PBE run on PbSc2ZrO6 in P21/c finished: theoretical band gap = 0.58 eV
PET-OMat-S (machine-learned potential) run on tetragonal FePtNi3 in I4mm finished: shear modulus (Hill average) = 79.67 GPa, Young's modulus (Hill average) = 210.6 GPa, elastic constant C11 = 329.8 GPa, elastic constant C12 = 105.4 GPa, elastic constant C13 = 164.4 GPa, elastic constant C33 = 244.9 GPa
MACE-MPA-0 (machine-learned potential) run on orthorhombic InVO4 in Cmmm, 15 GPa finished: volume = 10.9 Å³/atom; vs measured: InVO4 (Cmcm) at ambient pressure: volume 13.53 Å³/atom (diffraction)
MACE-MPA-0 (machine-learned potential) run on Sr3CdIrO6 in R-3c, -0.8% biaxial strain in the (0001) plane finished: volume = 14.7 Å³/atom
PBEsol run on tetragonal ordered Sn0.25Si0.75 in P-4m2 finished: elastic constant C44 = 55.52 GPa
B3PW91 run on SnSi3Ge4 in P-43m, -2.25% biaxial strain in the (111) plane, other dimensions held finished: theoretical band gap = 1.27 eV
BLYP run on orthorhombic YScGaN3 in Imm2 finished: volume = 12.6 Å³/atom
MACE-MPA-0 (machine-learned potential) run on TiNiSi2 in P4/mmm, +2% uniaxial strain along [001] finished: energy relative to the unstrained cell = 2.549 meV/atom, uniaxial stress, positive in tension = 3.341 GPa
PBE run on monoclinic ordered Mn2Ga0.5Al0.5P2 in C2/m finished: energy of formation = -0.23 eV/atom
PBE run on lonsdaleite-type Sn finished: lowest optical phonon at the zone centre (negative if imaginary) = 28.58 cm⁻¹
WC run on orthorhombic HfSiO4 in Cmmm finished: theoretical smallest direct gap = 1.843 eV
PBEsol run on rhombohedral V4Hf2C5 in R-3m finished: density = 8.364 g/cm³, mean distance to the nearest neighbour = 2.041 Å, lattice constant a = 3.298 Å, lattice constant c = 39.26 Å, mean distance from the V site to its 4 nearest neighbours = 1.978 Å
PBE run on ZrSnSe4, 2D slab finished: work function = 5.71 eV
CHGNet 0.3.0 (machine-learned potential) run on hexagonal SiO2 in P6222, under uniaxial strain of +1% in the [0001] direction, other dimensions fixed (remark: without LO-TO splitting) finished: top optical phonon = 1128 cm-1; vs measured: unstrained SiO2 (P42/mnm): highest zone-centre phonon 966.2 cm⁻¹ (Raman)
PET-OMat-S (machine-learned potential) run on trigonal PdNi in P-3m1 finished: energy of formation = 0.08 eV/atom
LDA run on orthorhombic AlB3N3Sb in Pmm2 (remark: doubtful: it includes the strain energy of another functional's geometry) finished: energy of formation = -0.31 eV/atom